DFT results

Crystal & Symmetry & experimental value & Method & Result \\
\hline
monoclinic ordered SrMg₁.₂Hg₀.₈P₂ & C2/m & - & DD-r²SCANH with spin-orbit coupling & calculated band gap 1.71 eV \\
trigonal Tl₃(BH₄)Br₂ & P3m1 & - & r²SCAN+rVV10 & calculated band gap 2.77 eV \\
monoclinic ordered Na₀.₅Li₀.₅VO₃ & C2/c & volume 13.27 Å³/atom (diffraction) & r²SCAN & volume 12.5 Å³/atom \\
tetragonal Ti₂W₅Co & P4/mmm & - & r²SCAN & density 14.54 g/cm³; energy above competing phases 44 meV/atom; cohesive energy 6.86 eV/atom; states at Fermi level 0.39 per eV per atom \\
Ba2CaI3Br3 & P-62m & - & r²SCAN+rVV10 & static permittivity 11.7 \\
TaGa3 & I4/mmm & - & r²SCAN & resistivity at 300 K of a square wire 8 nm wide in r2SCAN 67.8 μΩ cm \\
rhombohedral LuCo(BO₃)₂ & R-3 & - & r²SCAN & density 6.17 g/cm³; energy above competing phases 51 meV/atom; cohesive energy 6.44 eV/atom \\
cubic Th₃InN & Pm-3m & - & PBEsol & phonon-limited resistivity at 300 K along the best direction 23.64 μΩ cm; ratio of the highest to the lowest resistivity by direction 1.00; phonon-limited resistivity at 77 K by Ziman's formula 4.64 μΩ cm; rise of the phonon-limited resistivity with temperature at 300 K 0.36 % per K; Drude lifetime of the electrons at 300 K 9.2 fs; plasma energy in PBEsol 4.75 eV \\
PtB & P-3m1 & PtB (P63/mmc): volume 9.91 Å³/atom (diffraction) & PBE & volume 11.8 Å³/atom \\
brannerite-type magnesium metavanadate & C2/m & volume 11.28 Å³/atom (diffraction) & r²SCAN & volume 11.2 Å³/atom \\
tetragonal ThRhAu & P4/nmm & - & PBE & energy of formation -0.81 eV/atom \\
orthorhombic Sr₄NiAg & Pmc2₁ & - & r²SCAN & width of the clear window above the lowest plasmon 0.00 eV; width of the hyperbolic range of photon energy 0.00 eV; chroma C* 4; lightness L* 80; redness a* 4; yellowness b* 0.00 \\
orthorhombic trisodium borate (Na₃BO₃) & Imm2 & - & PBEsol & net moment 0.00 μB/atom \\
rhombohedral NaAsTe₂ & R-3m & - & r²SCAN & electronic permittivity 16.84 \\
rhombohedral Hg₂UO₄ & R-3m & - & r²SCAN+rVV10 & volume 16.0 Å³/atom \\
ScB2C2 & Pmc21 & ScB2C2 (Pbam): density 3.35 g/cm³ (from unit cell) & r²SCAN & density 3.07 g/cm³; energy above competing phases 101 meV/atom; cohesive energy 6.77 eV/atom; states at Fermi level 0.34 per eV per atom \\
rhombohedral NaCa₂N & R-3m & - & r²SCAN+rVV10 & net moment 0.00 μB/atom \\
hexagonal WGaAl₄ & P6₃22 & - & phonons alone in r²SCAN, at 300 K & mean free path of electrons at 300 K in r2SCAN 28.5 nm \\
TaNbNF7 & P21 & - & HSE06 & calculated least direct gap 2.88 eV \\
trigonal ordered AgI₀.₅Cl₀.₅ & P3m1 & - & r²SCAN & electronic permittivity by r2SCAN 4.21 \\
monoclinic Ac₂O₂(C₄O₄) & C2/m & - & HSE06 & calculated band gap 4.15 eV \\
SrTlInGa2 & I-4m2 & - & r²SCAN & net moment 0.00 μB/atom \\
orthorhombic SrNiIn₂ & Cmcm & - & r²SCAN & energy of formation -0.41 eV/atom \\
hexagonal Ti₂V₂AlC₂N & P6₃/mmc & - & r²SCAN, from the Fermi surface & mean plasma frequency 1.25 eV \\